[DFT-r2SCAN] metamunirite (sodium trioxovanadate(V)): volume = 14.4 Å³/atom; vs experiment: volume 13.85 Å³/atom (diffraction)
[DFT-r2SCAN] beryllium indium niobium oxide (Be2InNb6O11) [P-3m1]: volume = 14.0 Å³/atom
[DFT-r2SCAN] scandium indium oxide (ScIn7O12) [C2/c]: volume = 13.0 Å³/atom
[r2SCAN+U] copper titanium oxide (CuTi11O24) [Immm]: volume = 10.4 Å³/atom
[DFT-r2SCAN] BaNdON [P4/nmm]: volume = 20.3 Å³/atom
[DFT-r2SCAN] SmRuGe [Pnma]: volume = 19.3 Å³/atom; vs experiment: volume 19.11 Å³/atom (diffraction)
[r2SCANh] yttrium iron oxide (YFe2O5) [Pbam]: volume = 10.8 Å³/atom
[DFT-r2SCAN] Nb4MoGe5Sb5 [P4/nmm]: volume = 19.0 Å³/atom
[r2SCAN+rVV10] SrBiTaO4F2 [Pc]: volume = 13.6 Å³/atom
[DFT-r2SCAN] titanium sesquisulfide [P6_3/mmc]: volume = 18.5 Å³/atom
[r2SCAN+rVV10] tin(II) sulfide [P2_1/m]: volume = 24.2 Å³/atom; vs experiment: SnS (Pnma): volume 24.19 Å³/atom (diffraction)
[DFT-r2SCAN] gold titanium nitride (Au2Ti6N5) [R-3m]: volume = 11.3 Å³/atom
[r2SCAN+rVV10] magnesium zinc telluride (Mg3ZnTe4) [Pmn2_1]: volume = 32.1 Å³/atom
[rev-vdW-DF2] SrSnF6 [R-3]: volume = 13.4 Å³/atom
[DFT-r2SCAN] Ba4V2O8Te [Cc]: volume = 21.3 Å³/atom
[DFT-r2SCAN] lead zirconium oxide (PbZr2O6) [P2_1/c]: volume = 12.3 Å³/atom
[DFT-r2SCAN] TaNb2CdP2S2 [P-6m2]: volume = 18.3 Å³/atom
[DFT-r2SCAN] rhodium niobium oxide (RhNbO4) [P-42_1m]: volume = 11.2 Å³/atom
[DFT-r2SCAN] HfNb4Si2Sb [C2/m]: volume = 17.5 Å³/atom
[r2SCAN+rVV10] gadolinia [P6_3mc]: volume = 14.1 Å³/atom; vs experiment: Gd2O3 (Ia-3): volume 15.70 Å³/atom (diffraction)
[r2SCAN+rVV10] Hf3Se2 [I4/mmm], no spin: volume = 21.1 Å³/atom
[DFT-r2SCAN] NiPtSi [P-62m]: volume = 12.6 Å³/atom
[DFT-r2SCAN] Tm3Ru2 [I4/mmm]: volume = 21.2 Å³/atom
[r2SCAN+rVV10] Cu6TeS2 [P1]: volume = 16.2 Å³/atom